LiBaSbSe3 (Pbam): calculated and measured properties

### Volume
| source | value | notes |
|---|---|---|
| r2SCAN+rVV10 | 29.28 Å³/atom | calculated |
| expt. | 29.05 Å³/atom | 293 K, diffraction |